DFT results

Ru11Si5 (space group Pm-3m), on the lattice of Fe11Si5 by PBEsol+DMFT => maximum PM-phase persistent d-shell moment 0.315 Bohr magnetons, largest unscreened (instantaneous) d-shell local moment 1.513 Bohr magnetons, mass enhancement m*/m 1.264
Fe3Al3Si (space group R-3m) by r²SCAN => ΔEf -0.10 eV per atom
C12H30I4N2 (space group C2/m) by HSE => calculated direct gap Eg,dir 2.752 eV
Sc2YAlN4 (space group Cm) by r²SCAN => ΔEf -1.82 eV per atom
ordered Cd0.5Zn0.5Se0.875Te0.125 (space group P3m1), +4.5% shear strain between [11-20] and [0001] by GGA-PBEsol => strain energy Es 2.451 meV atom⁻¹, stress in shear 0.680 GPa
In6WO12 (space group R-3), +0.75% biaxial strain in the (11-20) plane by HSE => calculated E_gap 3.60 eV
Pd4InSn2Sb (space group I4/mmm) by vdW-DF2 => volume per atom 23.9 Å³/atom
VPtSe4 (space group C2/m) by HSE => calculated E_gap 0.00 eV
C22H10Cl4N2 (space group P-1) by HSE06+D3 => first-shell C bond distance (max.) 1.434 Å
Si-III, +2.4% uniaxial strain along [001] by DFT-LDA => volume per atom 17.9 Å³/atom [measured: unstrained Si (Ia-3): volume 18.26 Å³/atom (diffraction)]
ZrTeSe (space group P1) by GGA-PBEsol => unit-cell parameter a 3.714 Å, b-axis length 5.707 Å, unit-cell edge length c 7.322 Å, density ρ 7.068 g/cm^3, avg. NN distance rNN 2.800 Å
Zn2Ti2SnO8 (space group C2/m) by GGA-PBEsol => lowest q = 0 optical phonon frequency ν_opt (minus sign if imaginary) 62.85 cm^-1, mean clamped-ion dielectric constant 5.088, n∞ (orientational average) 2.256
Ni3B (space group I-42m) by MACE-MPA-0 (machine-learned potential) => ΔEf -0.22 eV per atom [measured: Ni3B (orthorhombic, Pnma): formation enthalpy -88.9 kJ/mol, or -0.23 eV/atom (298 K)]
InB2Sb3 (space group Imm2) by r²SCAN => density ρ 6.077 g/cm^3, avg. NN distance rNN 2.378 Å, unit-cell parameter a 3.948 Å, b-axis length 12.02 Å, unit-cell edge length c 5.781 Å, average nearest-neighbor distance at the 4-coordinate B site 2.332 Å
CO2 (space group R-3m), at 1.5 GPa by DFT-LDA => onset energy of strong light absorption (abs. coeff. 10/μm) 7.759 eV, reflectance at 589 nm 5.604 %, real part of the complex refractive index at 589 nm 1.620, optical constant k at λ = 589 nm 0.000, real part of the complex refractive index at 193 nm 1.959, optical constant k at λ = 193 nm 0.000 [measured: CO2 (cubic) at ambient pressure: refractive index 1.4 (at 589 nm, solid CO2)]
MgCo6GaC2 (space group Fm-3m), +3% uniaxial strain along [111], other dimensions held by r²SCAN => total magnetic moment per atom 0.55 μB per atom
CMn2 (space group C2/m), spins up-up-down-down by r²SCAN => calculated E_gap 0.00 eV
TiFe3PtNi (space group Amm2) by MACE-MPA-0 (machine-learned potential) (remark: without LO-TO splitting) => maximum zone-center phonon frequency (no LO-TO splitting) 272 cm^-1
Ge3Sn4 (space group P-3m1) by MACE-MPA-0 (machine-learned potential) => volume per atom 25.4 Å³/atom
BaGdO6I (space group P312) by SevenNet-0 (machine-learned potential) => elastic stiffness constant C44 29.34 GPa, Poisson's ratio (Hill) 0.315, polycrystalline longitudinal elastic wave velocity vl 4.523 km s⁻¹, aggregate shear-wave velocity VS 2.351 km s⁻¹, Debye temperature from elastic wave velocities 301.1 K
EuAgTeF (space group P4/nmm), -1.5% uniaxial strain along [110] by GGA-PBEsol => volume per atom 20.9 Å³/atom
Pr2O3 (space group P-3m1), -3.6% biaxial strain in the (11-20) plane by GGA-PBEsol => density of states within about 0.2 eV of the Fermi energy 2.185 states/eV per atom, spin polarization near the Fermi level 100 %, maximum local spin moment 1.853 Bohr magnetons, strain energy Es 22.13 meV atom⁻¹, mean in-plane stress σ∥ (positive = tensile) -6.986 GPa
Sc3HfAg4 (space group P4/mmm) by optPBE-vdW => volume per atom 20.2 Å³/atom
Mo7Pt (space group P4/mmm) by SevenNet-0 (machine-learned potential) => lowest q = 0 optical phonon frequency ν_opt (minus sign if imaginary) -74.39 cm^-1